Within r2SCAN meta-GGA, germanium dioxide (Pna2₁) (+0.5% uniaxial strain along [100]) is found to have a frequency of the lowest Γ-point optical mode (negative values denote imaginary frequencies) of 88.07 1/cm, an average high-frequency dielectric constant of 2.682 and a long-wavelength refractive index n_∞ averaged over polarisation directions of 1.638. Experimentally, unstrained GeO2 (P42/mnm) has an electronic permittivity of 4.4 (along c). Experimentally, unstrained GeO2 (amorphous) has a refractive index of 1.607 (at 589 nm). Within r2SCAN meta-GGA, Ti2CSi (P63/mmc) (+0.5% biaxial strain in the (0001) plane) is found to have a frequency of the lowest Γ-point optical mode (negative values denote imaginary frequencies) of 120.5 1/cm.